With r2SCAN+rVV10, we obtain for ZrZnCu [P-6m2] a volume of 15.7 Å³ per atom.
With PBEsol, we obtain for Cd3HgTe4 [Pmm2] a volume of 34.2 Å³ per atom.
Calculations on ordered Mg<sub>0.5</sub>Cd<sub>0.5</sub>Y [P4mm, tetragonal] with r²SCAN yield a volume of 27.1 Å³ per atom.
With r2SCAN+rVV10, we obtain for Ta5W [P4/mmm] a volume of 17.5 Å³ per atom.
With LDA, we obtain for Cs<sub>2</sub>AlF<sub>5</sub> [P4/mmm, tetragonal] a calculated band gap of 6.24 eV.
Calculations on Sn<sub>2</sub>HfSiO<sub>8</sub> [Cmmm, orthorhombic] (lattice parameters set to Sn<sub>2</sub>GeSiO<sub>8</sub> values) with HSE06+BSE yield a refractive index at 589 nm with excitons of 1.947.
With GW (G₀W₀@HSE06), we obtain for BeTe [P42/mnm] a calculated band gap of 3.14 eV. In the lab, BeTe (zinc blende, F-43m) shows a band gap of 2.8 eV (300 K, indirect, optical reflection).
Calculations on Ir<sub>4</sub>P<sub>4</sub>Te<sub>3</sub>S [R3, rhombohedral] (-1.5% (0001) biaxial strain) with HSE06 yield a lattice constant a of 8.242 Å, a lattice constant c of 10.51 Å, a density of 10.53 g/cm³, a mean distance to the nearest neighbour of 2.371 Å, a shortest distance from Ir to its first shell of neighbours of 2.345 Å and a longest distance from Ir to its first shell of neighbours of 2.593 Å.
Calculations on Cs<sub>3</sub>TlCl<sub>4</sub> [I4/mmm, tetragonal] with PET-OMat-S+D3(BJ) (machine-learned potential) yield a shear modulus (Hill average) of 6.25 GPa, a Young's modulus (Hill average) of 16.45 GPa, an elastic constant C11 of 34.73 GPa, an elastic constant C12 of 4.49 GPa, an elastic constant C13 of 5.22 GPa and an elastic constant C33 of 34.86 GPa.
Calculations on Y<sub>2</sub>HfN<sub>3</sub> [P-3m1, trigonal] with HSE06 (remark: without LO-TO splitting) yield a top optical phonon of 523 cm⁻¹.
With HISS, we obtain for NbCrN [P4/nmm, tetragonal] a volume of 10.8 Å³ per atom. In the lab, it shows a volume of 11.36 Å³/atom (diffraction).
Calculations on SrNbNO<sub>2</sub> [P4mm, tetragonal] with HSEsol yield a calculated band gap of 2.92 eV. In experiments on SrNbNO2 (alloy, I4/mcm), the band gap is 1.9 eV (optical absorption edge).
With HSE06, we obtain for In<sub>3</sub>GaSb<sub>2</sub>As<sub>6</sub> [P3m1, trigonal] (lattice parameters set to In<sub>3</sub>GaAl<sub>2</sub>As<sub>6</sub> values) a calculated band gap of 0.00 eV.
With PET-OMAD-S (machine-learned potential), we obtain for Na2ZnSiS2Se2 [Fmm2] (-1.2% biaxial strain in the (010) plane) an energy relative to the unstrained cell of 1.993 meV/atom and a mean in-plane stress, positive in tension of -1.129 GPa.
Calculations on antiperovskite Sc<sub>3</sub>InN (-1.2% uniaxial deformation along [110]) with HSE06 yield a volume of 17.5 Å³ per atom. Measurements on unstrained Sc3InN (Pm-3m) find a volume of 17.60 Å³/atom (diffraction).
With LDA, we obtain for CsSnBr<sub>3</sub> [I4/mcm, tetragonal] a lowest optical phonon at the zone centre (negative if imaginary) of 11.00 cm⁻¹.